First-principles data

With PBEsol, we obtain for Ga$_{2}$AlBSb$_{4}$ (P3m1, No. 156) ((0001) plane strained biaxially by +2%) an electronic density of states near the Fermi level (within about 0.2 eV) of 0.060 states/eV per atom, an energy relative to the unstrained structure of 8.076 meV atom⁻¹ and a ⟨σ$_{∥}$⟩ (tension positive) of 2.396 GPa.

With HSE06, we obtain for GeSi (I4/mmm, No. 139) a theoretical bandgap energy of 0.00 eV. In experiments on Si0.5Ge0.5 (alloy, amorphous), the optical gap is 1.43 eV (film, hydrogenated a-Si,Ge:H, about 50 at.% Ge, magnetron sputtered, Tauc plot).

Calculations on InAl$_{3}$B$_{2}$As$_{6}$ (P3m1, No. 156) (lattice parameters set to InAl$_{3}$B$_{2}$P$_{6}$ values) with r2SCAN yield an average nearest-neighbor distance of 2.224 Å and a first-shell ⟨d⟩ at the As site of 2.277 Å.

Calculations on V$_{4}$CrFe (P4/mmm, No. 123) ((001) plane strained biaxially by -1%) with r2SCAN yield an electronic density of states near the Fermi level (within about 0.2 eV) of 0.608 states/eV per atom, an energy relative to the unstrained structure of 3.449 meV atom⁻¹ and a ⟨σ$_{∥}$⟩ (tension positive) of -4.499 GPa.

Calculations on InGa$_{2}$P$_{3}$ (P3m1, No. 156) ((0001) plane strained biaxially by +1.6%, remaining dimensions unchanged) with r2SCAN yield an average nearest-neighbor distance of 2.404 Å, a shortest bond length from Ga to its first coordination sphere of 2.363 Å and a distance from Ga to its farthest first-shell neighbor of 2.438 Å.

With PBEsol+D3(BJ), we obtain for GeF$_{4}$ (I$\bar{4}$3m, No. 217) (under 1 GPa pressure) a cell volume per atom of 14.1 A^3/atom. When GeF4 (I-43m) at ambient pressure is measured, the volume is 16.50 Å³/atom (diffraction).

Calculations on ScRhFeCd (F$\bar{4}$3m, No. 216) with HSE06 yield a cell volume per atom of 16.8 A^3/atom.

Calculations on NiHgF6 (R-3) with HSE06 yield a theoretical direct band gap of 3.355 eV.